* BaZnF4 (R-3m): GGA-PBEsol mean atomic volume 14.8 Å3/atom [measured: BaZnF4 (Cmc21): volume 14.85 Å³/atom (295 K, diffraction)]
* In5P3As2 (I-4m2): GGA-PBE mean atomic volume 27.7 Å3/atom
* IrCo (R-3m), ε_biax = -1% in the (0001) plane: GGA-PBEsol mean atomic volume 12.3 Å3/atom
* LaCuO2 (P3m1): GGA-PBE mean atomic volume 17.0 Å3/atom [measured: LaCuO2 (R-3m): volume 18.10 Å³/atom (diffraction)]
* B3NAsSb (P3m1): GGA-PBEsol mean atomic volume 12.6 Å3/atom
* CdZn4S5 (R3m), +1% uniaxial strain along [0001]: Stillinger-Weber (force field) mean atomic volume 20.8 Å3/atom
* TlNiFeF6 (C2/c): PBE+U mean atomic volume 15.8 Å3/atom
* ZrTiS4 (P-3m1), ε_biax = +2% in the (0001) plane: PBE+D3(BJ) mean atomic volume 20.5 Å3/atom
* AlSb (Pa-3): GGA-PBEsol mean atomic volume 26.6 Å3/atom [measured: AlSb (F-43m): volume 28.86 Å³/atom (diffraction)]
* SnWO5 (I4mm), under 6 GPa pressure: MACE-MPA-0 (machine-learned potential) mean atomic volume 18.2 Å3/atom
* In2PAs (P-4m2), ε_biax = +1.6% in the (110) plane: DFT-LDA mean atomic volume 26.5 Å3/atom
* HfZrC2 (R-3m), -1% biaxial strain in the (0001) plane: DFT-LDA mean atomic volume 12.1 Å3/atom
* Pb3S2Se (P-3m1): DFT-LDA mean atomic volume 26.3 Å3/atom
* Ag5FCl4 (I4/mmm), ε_biax = +1% in the (100) plane: PET-OMAD-S (machine-learned potential) mean atomic volume 20.5 Å3/atom
* Co3Cu3Sb2 (P4mm): GGA-PBEsol mean atomic volume 13.1 Å3/atom
* LaScAl2O6 (I-42m): GGA-PBE mean atomic volume 10.5 Å3/atom